Computed values

| crystal | symmetry | system | theory | remark | result | experimental value |
|---|---|---|---|---|---|---|
| NbRuRhAl | - | (110) film, about 8 Å thick, with Ti for the outermost Al | r2SCAN | - | work function 4.60 eV | - |
| ordered Ga0.625Al0.375As0.875Sb0.125 | Pm | - | HSE06 | - | calculated widest gap near the Fermi level 1.168 eV; calculated gap between filled and empty levels 1.168 eV | - |
| V2Co2Au | P4/mbm | neutral Co on the vanadium site, 30-atom cell | r2SCAN | doubtful: the cells may be in different spin or electronic states, so their differences needn't come from the stated change | density of states within about 0.4 eV of the Fermi level 0.782 states/eV per atom; spin polarisation near the Fermi level -7.74 %; net spin moment of the cell 1.752 μB; largest spin moment on one atom 1.868 μB | - |
| BaCu2GaS4 | I-42m | - | r2SCAN | - | lattice constant a 6.405 Å; lattice constant c 8.227 Å | - |
| Zn6S5Se | Pm | neutral missing S atom (site 4 of 5), 24-atom cell | HSE06 | - | mean outward shift of the defect site's first shell of neighbours -0.179 Å; largest shift of a host atom 0.546 Å | - |
| ordered In0.25Ga0.5Al0.25P | I-4 | Cd replacing Al, 1 in 4 | AM05 | doubtful: it includes the strain energy of another functional's geometry | substitution energy 1.71 eV | - |
| Fe4Pt3Co | P-1 | - | r2SCAN | - | lattice constant a 3.925 Å; lattice constant b 4.503 Å; lattice constant c 7.014 Å; density 13.47 g/cm³; mean distance to the nearest neighbour 2.535 Å; mean distance from Co to its 12 nearest neighbours 2.628 Å | - |
| Nb8Ir | Fmmm | - | vdW-DF3-opt1 | - | density of states within about 0.2 eV of the Fermi level 0.840 states/eV per atom | - |
| Hf2TiGe2 | P4/mbm | (100) surface, 10.3 Å film | LDA | - | density of states within about 0.2 eV of the Fermi level 1.113 states/eV per atom | - |
| KGeH3 | P21/m | Sb replacing Ge, 1 in 6 | HSE06 | doubtful: two programs disagree under PBEsol | net spin moment of the cell 1 μB | - |
| ZnSe | C222 | - | r2SCAN | - | volume 20.6 Å³ per atom | ZnSe (F-43m): volume = 22.55 Å³/atom (diffraction) |
| PtPd5 | P-6m2 | - | EAM (force field) | without LO-TO splitting | highest zone-center phonon 200 cm⁻¹ | - |
| ordered YHf0.5Zr0.5N2 | P2/m | neutral Hf on the Y site (site 2 of 2), 32-atom cell, from the pure elements | HSE06 | doubtful: it includes the strain energy of another functional's geometry | formation energy 0.78 eV | - |
| Ga7Te10 | R32 | Fe replacing Te (site 1 of 5), 1 in 20 | r2SCAN | - | net spin moment of the cell 1.999 μB; largest spin moment on one atom 2.423 μB | - |
| Zn2Sn2PBiSb2 | C2 | - | vdW-DF3-opt1 | doubtful: it includes the strain energy of another functional's geometry | formation energy -0.02 eV per atom | - |
| LaMnAl3 | Pm-3m | neutral Al on the La site, 40-atom cell, from the pure elements | r2SCAN | - | formation energy 3.70 eV | - |
| Bi2Sb2S3Se3 | Pmc21 | sheet, 2 layers | r²SCAN+D3(BJ) | - | calculated smallest direct gap 1.389 eV | - |
| MgCd2S2Se | Imm2 | Sb replacing Se, 1 in 5 | HSE06 | - | lattice constant a 4.118 Å; lattice constant b 4.228 Å; lattice constant c 17.98 Å; mean distance from the doped site to its 4 nearest neighbours 2.771 Å; change in volume per atom 1.556 % | - |
| MnNiSTe | R3m | isolated sheet, 1 layer | rVV10 | doubtful | work function 4.84 eV | - |
| Ti2Al (10-10) surface | P63/mmc | 15.6 Å film | HSE12s | doubtful: it includes the strain energy of another functional's geometry | surface energy 2.49 J/m² | - |
| Rb4AuI2Cl | P2/m | Se substituting for Cl, 1 in 4 | HSE06 | - | calculated widest gap near the Fermi level 2.387 eV; calculated gap between filled and empty levels 1.428 eV; net spin moment of the cell 1 μB | - |
| CrNiP | Pnma | - | r2SCAN | not the ground state | density of states within about 0.4 eV of the Fermi level 0.264 states/eV per atom; spin polarisation near the Fermi level 34.41 %; largest spin moment on one atom 2.967 μB | - |
| GeSe | Cm | - | r2SCAN | - | calculated widest gap near the Fermi level 0.795 eV; calculated gap between filled and empty levels 0.795 eV | GeSe (Pnma): band gap = 1.0 eV (single crystal, optical absorption) |
| Ti7NbMo2Ni2 | I4mm | - | SOGGA | - | density of states within about 0.4 eV of the Fermi level 1.254 states/eV per atom; energy of mixing from Ti4MoNi and Nb4MoNi in the P4/mmm structure 6.012 meV/atom | - |
| Zr10Cu4InGa | Cmmm | - | vdW-DF2 | doubtful: it includes the strain energy of another functional's geometry | energy of mixing from Zr5Cu2In and Zr5Cu2Ga in the I4/mmm structure 3.800 meV/atom | - |
| Ca2AlSi | - | slab model of the (010) surface, about 11 Å thick (on the ordered crystal's own axes), with Sr for the outermost Ca | HISS | - | work function 3.11 eV | - |
| TiNb2Ge6 | C222 | - | HISS | - | calculated band gap 0.00 eV | - |
| MgLa2Ga2 | - | slab model of the (100) surface, about 8 Å thick (on the ordered crystal's own axes), with Sn for the outermost Ga | vdW-DF-cx | - | work function 3.17 eV | - |
| RbNbS3 | Cmc21 | (010) surface, 6.1 Å film | optB88-vdW | - | ionization energy 4.53 eV | - |
| Hf2Ti2N3 (001) surface | C2/m | 10.1 Å film | PBEsol | - | work function 3.53 eV | - |
| Mg4Pd6BiSb | C2/m | - | LDA | doubtful: it includes the strain energy of another functional's geometry | formation energy -0.59 eV per atom | - |
| ScAsO3 | R3m | Ge replacing As, 1 in 7 | HSE06 | - | calculated widest gap near the Fermi level 2.870 eV; calculated gap between filled and empty levels 2.317 eV; net spin moment of the cell 1 μB; largest spin moment on one atom 0.362 μB | - |